Simulation summary

compound	symmetry	theory	result	observed
CeRu2Si2	I4/mmm	PBE+D3	enthalpy of formation -0.88 eV atom⁻¹	-
Ba<sub>5</sub>In<sub>4</sub>Te<sub>4</sub>S<sub>7</sub>	Imm2, #44	DFT-r2SCAN	lattice constant a 4.411 Å; cell parameter along the b axis 39.498 Å; unit-cell edge length c 7.428 Å	a = 4.376, b = 39.11, c = 7.345 Å (293 K, diffraction, on the paper's own axes)
MnNb<sub>2</sub>O<sub>6</sub>	Pbcn, #60	DFT-r2SCAN	enthalpy of formation -2.76 eV atom⁻¹	-
tetragonal KO2	I4/mmm	DFT-HSE06	calculated direct band gap 2.61 eV	-